Computed values

KO₂Cl in #63, P_O, 12.5% P
functional: HSE
calculated largest energy gap near the Fermi level: 2.218 eV
calculated energy gap between occupied and unoccupied states: 2.218 eV
total magnetic moment per cell: 1 Bohr magnetons
maximum local spin moment: 0.321 Bohr magnetons

ordered Ga₀.₅Al₀.₅As₀.₂₅Sb₀.₇₅ in #6, neutral Vac_Ga (site 2 of 4), 32-atom cell
functional: HSE
calculated largest energy gap near the Fermi level: 0.608 eV
calculated energy gap between occupied and unoccupied states: 0.000 eV

Ba₃Sb₂O in #55
functional: HSE
calculated largest energy gap near the Fermi level: 0.885 eV
calculated energy gap between occupied and unoccupied states: 0.885 eV

Ga₆AlP₅As₂ in #8, neutral Vac_As (site 1 of 2), 42-atom cell
functional: HSE12
calculated largest energy gap near the Fermi level: 0.928 eV
calculated energy gap between occupied and unoccupied states: 0.671 eV
total magnetic moment per cell: 1 Bohr magnetons
maximum local spin moment: 0.196 Bohr magnetons

CuInTe₂ in #122, As_In, 1 in 8
functional: r²SCAN0
remark: doubtful: the step to a band edge, which was taken from another method's bands, may not hold here
calculated largest energy gap near the Fermi level: 1.780 eV
calculated energy gap between occupied and unoccupied states: 1.780 eV
lab value: undoped CuInTe2 (I-42d): band gap = 0.96 eV

LiScAuAl in #216
functional: HSE
calculated largest energy gap near the Fermi level: 0.644 eV
calculated energy gap between occupied and unoccupied states: 0.644 eV

SrBi2O4 in R-3m, Pb substituting for Bi, 1 in 8
functional: revPBE0
calculated largest energy gap near the Fermi level: 1.790 eV
calculated energy gap between occupied and unoccupied states: 1.572 eV
total magnetic moment per cell: 1 Bohr magnetons
maximum local spin moment: 0.160 Bohr magnetons

WMo3Se5Te3 in P1
functional: rVV10
remark: doubtful: it relaxed to a cell whose proportions differ from the given one's by over 8%
calculated largest energy gap near the Fermi level: 0.673 eV
calculated energy gap between occupied and unoccupied states: 0.673 eV